Calculated properties

| Compound | Symmetry | Case | Method | Remark | Result | measured |
|---|---|---|---|---|---|---|
| LiAsO2 | R-3m | using the LiSbO2 cell parameters | PBE0@PBE | - | theoretical minimum vertical band gap 3.292 eV | - |
| TaSiC2 | P6_3mc | - | SCAN | - | density of states N(E) averaged over approximately E_F ± 0.2 eV 0.322 states/eV per atom | - |
| ZrNbO4 | P-4m2 | - | vdW-DF-cx | - | volume 10.8 Å³/atom | - |
| W2NiCuAl4 | P4/mmm | ε_biax = -0.8% in the (001) plane | PBEsol | - | length of lattice vector a 3.776 angstrom; lattice parameter c 7.726 angstrom; density 9.013 g/cm3; mean NN distance 2.670 angstrom; shortest Ni–neighbor distance in the first coordination shell 2.670 angstrom; first-shell Ni bond distance (max.) 2.682 angstrom | - |
| γ-CuTi-type TiAg | - | +0.75% [100] uniaxial strain | EAM (force field) | - | min. optical phonon freq. at Γ (imag. as negative) 85.14 1/cm | - |
| La2GeBr2 | - | two-dimensional structure, biaxial strain ε_∥ = +2.4% | r2SCAN | - | energy difference ΔE with respect to the unstrained lattice 8.977 meV atom⁻¹; mean in-plane stress (σ_xx + σ_yy)/2 (negative in compression) 1.769 N/m | - |
| In6Ga2Te7S | Amm2 | under an applied pressure of 2 GPa | TPSS | - | volume 28.0 Å³/atom | - |
| Zr2Al3C4 | P63/mmc | -1% uniaxial strain along [11-20] | PBE | - | volume 12.0 Å³/atom | - |
| Mn3Pd3AsP2 | P-6 | - | PBEsol | - | formation energy from the elements -0.34 eV atom⁻¹ | - |
| PbBi2SnO6 | R3 | - | r2SCAN | doubtful | electron effective mass m* 0.83 m_e | - |
| Ni9Pt2Pd | P4/mmm | - | revTPSS | - | density of states N(E) averaged over approximately E_F ± 0.4 eV 1.400 states/eV per atom; DOS spin polarization near E_F -63.10 %; maximum site-projected spin moment 0.753 μB | - |
| rock-salt HfN | Fm-3m | - | MS2 | - | density of states N(E) averaged over approximately E_F ± 0.2 eV 0.299 states/eV per atom; mean Fermi velocity ⟨v_F⟩ 11.05 10⁵ m/s | - |
| PtPdSe2S2 | - | sheet, +1% uniaxial strain along a shortest lattice vector | PW91 | - | theoretical band gap 1.22 eV | - |
| TiHfSi | P6_3/mmc | ε_biax = -1.2% in the (0001) plane | PET-OMAD-S (machine-learned potential) | - | energy difference ΔE with respect to the unstrained lattice 4.795 meV atom⁻¹; mean biaxial stress (tension positive) -4.009 GPa | - |
| GaN | P63/mmc | started as NiAs type | HSE06@PBE | - | theoretical minimum vertical band gap 2.400 eV | GaN (wurtzite, P63mc): band gap 3.4 eV (optical) |
| ZrTiO4 | Cmmm | -0.75% [001] uniaxial strain | rev-vdW-DF2 | - | theoretical minimum vertical band gap 2.161 eV | unstrained ZrTiO4 (alloy, Pbcn): band gap 3.65 eV (diffuse reflectance at room temperature) |
| hexagonal close-packed Mg | - | under an applied pressure of 2 GPa | SCAN | doubtful | mean Fermi velocity ⟨v_F⟩ 9.163 10⁵ m/s | - |
| In2Ga2SSe3 | P3m1 | ε_biax = -2% in the (0001) plane | PET-MAD-S 1.6+D3(BJ) (machine-learned potential) | - | min. optical phonon freq. at Γ (imag. as negative) 16.40 1/cm | - |
| La2CoAlO6 | P4/mmm | -1% biaxial strain in the (100) plane | PBE | doubtful | density of states N(E) averaged over approximately E_F ± 0.2 eV 0.180 states/eV per atom | - |
| HfV3O8 | P2/m | - | PBE | - | density of states N(E) averaged over approximately E_F ± 0.4 eV 0.523 states/eV per atom; DOS spin polarization near E_F 98.21 % | - |
| HfRu2TiO8 | Pm | under an applied pressure of 8 GPa | PBEsol | - | theoretical band gap 0.00 eV | - |
| BaPO3 | P2_1/c | - | r2SCAN | - | harmonic mean of the directional hole effective masses 3.026 m_e | - |
| MoO2 | Fm-3m | - | rev-vdW-DF2 | - | volume 10.0 Å³/atom | MoO2 (P21/c): volume 10.96 Å³/atom (diffraction) |
| CrWFe2Ga4Ge4 | I-42m | - | LDA | - | formation energy from the elements -0.06 eV atom⁻¹ | - |
| CaMnSSe | Cm | - | PET-OMat-S (machine-learned potential) | - | formation energy from the elements -1.23 eV atom⁻¹ | - |
| Nb2VN3 | Immm | - | MACE-MPA-0 (machine-learned potential) | - | volume 10.3 Å³/atom | - |
| TaW3Si8 | Cmmm | - | PBE | doubtful: it includes the strain energy of another functional's geometry | formation energy from the elements -0.34 eV atom⁻¹ | - |
| SrHfNi2Sb2 | R3m | +2% uniaxial strain along [1-100], other dimensions held | PBEsol | - | density of states N(E) averaged over approximately E_F ± 0.2 eV 0.209 states/eV per atom; energy difference ΔE with respect to the unstrained lattice 3.982 meV atom⁻¹; uniaxial stress (+ tensile, − compressive) 3.067 GPa | - |
| NbCu | R-3m | - | PET-OMat-S (machine-learned potential) | - | volume 15.6 Å³/atom | - |
| TaGe2Sb | P3m1 | - | PET-OMAD-S (machine-learned potential) | doubtful: it includes the strain energy of another functional's geometry | formation energy from the elements 0.35 eV atom⁻¹ | - |
| Ni3Sn2Sb2 | Cm | +1.5% biaxial strain in the (001) plane | MACE-MPA-0 (machine-learned potential) | - | energy difference ΔE with respect to the unstrained lattice 3.631 meV atom⁻¹; mean biaxial stress (tension positive) 2.051 GPa | - |
| Si4C3Ge | R3m | - | rev-vdW-DF2 | - | density of states N(E) averaged over approximately E_F ± 0.2 eV 0.242 states/eV per atom | - |